Calculated properties

DFT-r2SCAN run on KRhGeSeS3 [R-3] finished: average volume per atom = 26.4 Å^3/atom
DFT-r2SCAN run on omega-phase Zr finished: average volume per atom = 23.1 Å^3/atom [experiment: Zr (Im-3m): volume = 23.72 Å³/atom (diffraction)]
DFT-r2SCAN run on Rb2Ba3Mo3Re2O20 [I4_1/a] finished: average volume per atom = 17.3 Å^3/atom
r2SCAN+rVV10 run on Cs2RbPd3In5 [P-3m1] finished: average volume per atom = 38.0 Å^3/atom
r2SCAN+rVV10 run on B5As3S3 [Cc] finished: average volume per atom = 13.9 Å^3/atom
DFT-r2SCAN run on Hf8Tl2Al2N5 [P-3m1] finished: average volume per atom = 15.7 Å^3/atom
DFT-r2SCAN run on Gd2HfO5 [Pnma] finished: average volume per atom = 14.7 Å^3/atom
r2SCAN+U run on NiMnO3 [R3c] finished: average volume per atom = 9.4 Å^3/atom
DFT-HSE06 run on RbBaSrYTi4O12 [P2/c] finished: average volume per atom = 16.2 Å^3/atom
r2SCAN+U run on Pd3Ti2Ta2O12 [C2/m] finished: average volume per atom = 11.3 Å^3/atom
DFT-r2SCAN run on SrTh2N3 [P-3m1] finished: average volume per atom = 17.9 Å^3/atom
r2SCAN+D4 run on In2Se [P-3m1] finished: average volume per atom = 27.0 Å^3/atom
DFT-r2SCAN run on Ba3Ni2O6 [I4/mmm] finished: average volume per atom = 14.9 Å^3/atom
DFT-r2SCAN run on Mn2CoAs3 [P-3m1] finished: average volume per atom = 16.1 Å^3/atom
DFT-r2SCAN run on ErTmAu2 [Amm2] finished: average volume per atom = 22.7 Å^3/atom
DFT-r2SCAN run on ZrTa2AgN [P4/nmm], spin-restricted finished: average volume per atom = 15.7 Å^3/atom
r2SCAN+rVV10 run on Sc3Hf4N8 [R-3m], spin-restricted finished: average volume per atom = 11.7 Å^3/atom
DFT-r2SCAN run on CeMn7Pt24 [Pm-3m] finished: average volume per atom = 15.3 Å^3/atom
DFT-r2SCAN run on Na2Sr(O2)2 [I-42d] finished: average volume per atom = 15.0 Å^3/atom
DFT-r2SCAN run on K2CaAu3As3 [P63/mmc] finished: average volume per atom = 25.9 Å^3/atom
DFT-r2SCAN run on TaGe2 [P6222] finished: average volume per atom = 16.1 Å^3/atom [experiment: volume = 15.79 Å³/atom (diffraction)]
HSEsol run on AgCd26Se26At [R3m] finished: average volume per atom = 28.2 Å^3/atom
r2SCAN+U run on MoO3 [I-42d] finished: average volume per atom = 16.9 Å^3/atom [experiment: MoO3 (Pnma): volume = 12.69 Å³/atom (diffraction)]
r2SCAN+U run on V2SiO5 [P-1] finished: average volume per atom = 10.4 Å^3/atom
DFT-r2SCAN run on La4Ni3Ir [R-3m] finished: average volume per atom = 27.1 Å^3/atom
DFT-r2SCAN run on KCr15S24 [P2] finished: average volume per atom = 20.6 Å^3/atom
DFT-r2SCAN run on Ba2CdAs2 [Pmmn] finished: average volume per atom = 32.9 Å^3/atom [experiment: Ba2CdAs2 (Cmc21): volume = 32.18 Å³/atom (150 K, diffraction)]
DFT-HSE06 run on RaBi2O6 [P-31m] finished: average volume per atom = 18.0 Å^3/atom
DFT-r2SCAN run on Ni2Pd6Au3ZnAl6 [Cm] finished: average volume per atom = 14.3 Å^3/atom
DFT-PBEsol run on Mn2InN [P63/mmc] finished: average volume per atom = 11.9 Å^3/atom
rev-vdW-DF2 run on MoS3 [P2_1/m] finished: average volume per atom = 17.4 Å^3/atom
r2SCAN+rVV10 run on K4Na14Ba9O18 [P4mm] finished: average volume per atom = 17.2 Å^3/atom